Computed values

[r2SCAN] manganese boride (MnB) (space group I4_1/amd): net moment = 1.09 μB per atom [experimental value: MnB (Pnma): saturation moment per atom = 0.97 μB (0 K)]
[r2SCAN] ordered Ta0.5Nb0.5Ni3 (space group Pmm2): energy of formation = -0.31 eV per atom
[r2SCAN] intermetallic Mg2Au (space group P6_222), (11-20) facet (remark: perhaps lowered by a distortion): surface energy = 0.75 J/m²
[r2SCAN] scandium vanadium boride (ScVB4) (space group P6/mmm), spin-orbit: if heavy: phonon-limited resistivity at 300 K along the best direction in r2SCAN, with any correction for spin-orbit coupling = 8.88 μΩ cm, ratio of the highest to the lowest resistivity by direction in r2SCAN, with any correction for spin-orbit coupling = 2.15, phonon-limited resistivity at 77 K by Ziman's formula in r2SCAN, with any correction for spin-orbit coupling = 0.35 μΩ cm, rise of the phonon-limited resistivity with temperature at 300 K = 0.546 % per K, Drude lifetime of the electrons at 300 K in r2SCAN, with any correction for spin-orbit coupling = 29.6 fs, plasma energy in r2SCAN, with any correction for spin-orbit coupling = 3.91 eV
[r2SCAN] scandium niobium carbide (Sc2NbC3) (space group Immm), (130) facet: surface energy = 1.51 J/m²
[r²SCAN+rVV10] intermetallic Ga2SnBi2 (space group I4/mmm): net moment = 0.00 μB per atom
[r2SCAN] potassium tantalum sulfide (KTaS2) (space group P6_3/mmc): volume = 19.8 Å³ per atom
[DD-RSH-CAM with spin-orbit coupling] cesium lanthanum indium iodide (CsLaIn4I8) (space group I-4): calculated excess of the least direct gap over the band gap by DD-RSH-CAM = 0.18 eV
[r2SCAN] tin tantalum oxide (SnTa2O6) (space group Cm): volume = 13.9 Å³ per atom [experimental value: SnTa2O6 (Cc): volume = 12.85 Å³/atom (diffraction)]
[r2SCAN] wurtzite MgS: electronic permittivity = 3.76 [experimental value: MgS (rock-salt, Fm-3m): electronic permittivity = 5.11]
[r²SCAN+U] brownmillerite Sr2Fe2O5 (space group Ima2): shear modulus = 57 GPa, Young's modulus = 149 GPa
[r2SCAN] nickel silicide (NiSi) (space group Pmmn): energy of formation = -0.41 eV per atom [experimental value: NiSi (Pnma): formation enthalpy = -86.3 kJ/mol, or -0.447 eV/atom]
[HSE06] MgSnN2 (space group P4/m): calculated band gap = 2.08 eV [experimental value: MgSnN2 (alloy, Fm-3m): band gap = 2.3 eV]
[HSE06] LaZn3AlTi3O12 (space group R-3): electronic permittivity = 5.08, lowest optical vibration at Γ = 40 cm⁻¹, highest vibration at Γ, with the longitudinal shift = 770 cm⁻¹
[r²SCAN+rVV10] Os2AgB3 (space group P-3m1): density = 13.37 g/cm³, energy above competing phases = 42 meV/atom, cohesive energy = 6.73 eV/atom, states at Fermi level = 0.21 per eV per atom
[PBEsol] MnNi6Cu (space group Fm-3m): phonon-limited resistivity at 300 K along the best direction = 7.62 μΩ cm, mean spin polarisation of a current that phonons alone scatter = 67 %, size of the mean spin polarisation of a current that phonons alone scatter = 67 %, largest spin polarisation along any direction of a current that phonons alone scatter = 67 %
[r²SCAN+rVV10] Ta10Sb5As2Te (space group Pm): energy of formation = -0.33 eV per atom
[r²SCAN's bands fitted to HSE06's (with spin-orbit coupling)] Sn2SeS (space group Pmc21), temperature: 900, bands: hse06, carriers: holes, doping: 19: band gap of the bands used, in HSE06 with spin-orbit coupling = 1.00 eV
[r²SCAN+rVV10] Pr2O2Se (space group P-3m1), temperature: 300: lattice thermal conductivity in its best direction at 300 K by the Boltzmann equation in r2SCAN = 16.52 W/(m K), mean lattice thermal conductivity with one isotope of each element at 300 K by the Boltzmann equation in r2SCAN = 15.24 W/(m K), share of the heat-carrying phonons' scattering that is by four-phonon collisions at 300 K by the Boltzmann equation in r2SCAN = 5.0 %, free path beyond which half of the heat is carried at 300 K by the Boltzmann equation in r2SCAN = 52.3 nm, lattice thermal conductivity along a at 300 K by the Boltzmann equation in r2SCAN = 16.52 W/(m K), lattice thermal conductivity along b at 300 K by the Boltzmann equation in r2SCAN = 16.52 W/(m K)
[an independent-particle absorption spectrum (r²SCAN, shifted to G0W0's gap)] Ta2O3Cl3 (space group Pmmm), gap: G0W0, wavelength: 589, thickness: 500: calculated height of the onset of absorption above the band gap = 0.20 eV, refractive index at 589 nm = 1.91, birefringence at 589 nm = 0.212
[r2SCAN] BaThFe6Ir2Sb24 (space group R-3), temperature: 300: share of the heat-carrying phonons' scattering that is by four-phonon collisions at 300 K by the Boltzmann equation in r2SCAN = 9.0 %, free path beyond which half of the heat is carried at 300 K by the Boltzmann equation in r2SCAN = 25.0 nm, lattice thermal conductivity along a at 300 K by the Boltzmann equation in r2SCAN = 2.28 W/(m K), lattice thermal conductivity along b at 300 K by the Boltzmann equation in r2SCAN = 2.28 W/(m K)
[DD-r²SCANH with spin-orbit coupling] Ge2B2O7 (space group C2/m): excess of the least direct gap over the band gap by DD-r2SCANH = 0.21 eV
[HSE06] CdInGaSnO6 (space group R3): calculated least direct gap = 2.91 eV, density = 7.28 g/cm³, energy above competing phases = 68 meV/atom
[r²SCAN+U] zinc vanadium tungsten oxide (ZnV2WO6) (space group R3): density = 6.67 g/cm³, energy above competing phases = 128 meV/atom
[the Bethe-Salpeter equation (on r²SCAN's bands)] sodium magnesium zirconium sulfide (Na2MgZrS4) (space group P2/m), gap: G0W0: binding energy of the lowest singlet exciton by the Bethe-Salpeter equation = 0.321 eV, separation of the first bright exciton from the lowest singlet = 0.000 meV, separation of the lowest singlet from the first that isn't dark = 0.000 meV, total oscillator strength of the first bright exciton = 0.31 per nm³, best-polarised oscillator strength of the first bright exciton = 0.9 per nm³
[r²SCAN+rVV10] niobium oxide (NbO2) (space group Pbcn): largest atomic moment = 0.47 μB, magnetisation = 0.32 T, size of the spin polarisation at Fermi level = 67 %, lead of parallel spins over the best other order = 10 meV per magnetic atom
[r²SCAN+rVV10] intermetallic Cd3In (space group Pm-3m): energy of formation = 0.03 eV per atom
[r²SCAN+rVV10] Be2PoTe (space group P-4m2), temperature: 300: lattice thermal conductivity along c at 300 K by the Boltzmann equation in r2SCAN = 35.32 W/(m K)
[r²SCANh] Cs2LuGaO4 (space group P1): electronic permittivity = 2.96, lowest optical vibration at Γ = 12 cm⁻¹, highest vibration at Γ, with the longitudinal shift = 833 cm⁻¹
[r²SCAN with the gap of HSE06, with independent particles] PbBi4Ta2O11Te (space group Ima2): film's extinction coefficient k at 248 nm = 1.43, film's refractive index n at 248 nm = 2.77
[r²SCAN+rVV10] AgBi4Rh7SnSe11 (space group R3): net moment = 0.00 μB per atom
[r2SCAN] titanium tin oxide (TiSn3O8) (space group Pmm2), spin polarisation off: volume = 11.7 Å³ per atom